{"compound": "SbAlF6", "space_group": "R-3, No. 148", "method": "PBEsol", "theoretical smallest direct gap [eV]": 4.622}
{"compound": "TiAu6Zn", "space_group": "P4/mmm", "method": "r2SCAN", "remark": "doubtful: it relaxed to a cell whose proportions differ from the given one's by over 8%", "volume [Å³/atom]": 17}
{"compound": "C5N4", "space_group": "R3c, No. 161", "system": "+2% (11-20) biaxial strain", "method": "HSE12", "onset of strong absorption (10 per μm) [eV]": 8.380, "reflectance at 589 nm [%]": 5.714, "refractive index at 589 nm": 1.628, "extinction coefficient at 589 nm": 0.000, "refractive index at 193 nm": 1.860, "extinction coefficient at 193 nm": 0.000}
{"compound": "SrAlGe", "space_group": "P-6m2, No. 187", "method": "r2SCAN", "volume [Å³/atom]": 25}
{"compound": "La6In2N", "space_group": "Fm-3m", "method": "v2-sregTM", "density of states within about 0.2 eV of the Fermi level [states/eV per atom]": 0.899}
{"compound": "Cu2SiSe4", "space_group": "I-42m, No. 121", "method": "HSE06", "density of states within about 0.2 eV of the Fermi level [states/eV per atom]": 0.621}
{"compound": "C20F18N4", "space_group": "P-1", "method": "PET-MAD-S 1.6+D3(BJ) (machine-learned potential)", "remark": "without LO-TO splitting", "highest zone-center phonon frequency [cm-1]": 1702}
{"compound": "WSn2S4Se2", "space_group": "P-1, No. 2", "system": "ordered, space group P-1", "method": "HSE06", "remark": "doubtful: it includes the strain energy of another functional's geometry", "energy relative to the C2/m order [meV/atom]": -91.52}
{"compound": "Mg5HgS4Te2", "space_group": "P3m1, No. 156", "method": "PBEsol", "formation energy [eV/atom]": -1.0}
{"compound": "La3Pt2AuIn3", "space_group": "P-62m, No. 189", "method": "HSEsol", "density of states within about 0.2 eV of the Fermi level [states/eV per atom]": 0.513}
{"compound": "C8H8N2O2", "space_group": "C2/c, No. 15", "system": "pressure: 3 GPa", "method": "BLYP+D3(BJ)", "remark": "doubtful", "hole mass (harmonic mean over directions) [m_e]": 2.605}
{"compound": "ZrTaS2Te2", "space_group": "P3m1", "system": "-3.6% uniaxial strain along [1-100], other dimensions held", "method": "SOGGA", "density of states within about 0.2 eV of the Fermi level [states/eV per atom]": 0.577}
{"compound": "HfSnMnN", "space_group": "Cmcm, No. 63", "method": "rVV10", "density of states within about 0.2 eV of the Fermi level [states/eV per atom]": 0.874}
{"compound": "C10H15N3O8", "space_group": "P1, No. 1", "system": "pressure: 4 GPa", "method": "rVV10", "theoretical band gap [eV]": 4.0}
{"compound": "InGa2BP4", "space_group": "R3m, No. 160", "method": "mBEEF", "theoretical smallest direct gap [eV]": 0.639}
{"compound": "Mg2BeCd3Te6", "space_group": "P3m1, No. 156", "system": "(0001) biaxial strain, ε∥ = -1.5%, ε⊥ = 0", "method": "mBJ", "theoretical smallest direct gap [eV]": 2.076}
{"compound": "Cu5AgP", "space_group": "P4/mmm, No. 123", "method": "PET-OMat-S (machine-learned potential)", "elastic constant C44 [GPa]": 31.46, "Poisson's ratio (Hill average)": 0.379, "longitudinal speed of sound in a polycrystal [km/s]": 4.481, "transverse speed of sound in a polycrystal [km/s]": 1.977, "elastic Debye temperature [K]": 278.8}
{"compound": "TaW3SSe7", "space_group": "P3m1, No. 156", "system": "uniaxially strained by -1.5% along [11-20], zero transverse strain", "method": "HSE06+D3(BJ)", "density of states within about 0.4 eV of the Fermi level [states/eV per atom]": 0.144}
{"compound": "ZrSi2", "space_group": "P6222", "expt.": "ZrSi2 (Cmcm): volume 16.71 Å³/atom (diffraction)", "method": "HSE06", "volume [Å³/atom]": 16}
{"compound": "Pd5Ag2Te", "space_group": "I4mm, No. 107", "system": "under uniaxial strain of -2.4% in the [001] direction", "method": "PBEsol+DMFT", "theoretical band gap [eV]": 0.0}
{"compound": "Mo2GaC", "space_group": "R-3m, No. 166", "method": "PET-MAD-S 1.6 (machine-learned potential)", "shear modulus (Hill average) [GPa]": 40.88, "Young's modulus (Hill average) [GPa]": 113.2, "elastic constant C11 [GPa]": 253.6, "elastic constant C12 [GPa]": 97.49, "elastic constant C13 [GPa]": 145.7, "elastic constant C33 [GPa]": 191.2}
{"compound": "Mg3MoN4", "space_group": "Pmn2_1, No. 31", "system": "(010) biaxial strain, ε∥ = +1.5%, ε⊥ = 0", "method": "PBEsol", "energy relative to the unstrained cell [meV/atom]": 4.534, "mean in-plane stress, positive in tension [GPa]": 3.883}
{"compound": "WPt4Ni3", "space_group": "I4/mmm", "method": "PET-OMat-S (machine-learned potential)", "formation energy [eV/atom]": -0.2}
{"compound": "NaFeHfTe4", "space_group": "Cm, No. 8", "method": "HSE06", "remark": "doubtful: it includes the strain energy of another functional's geometry", "formation energy [eV/atom]": -0.6}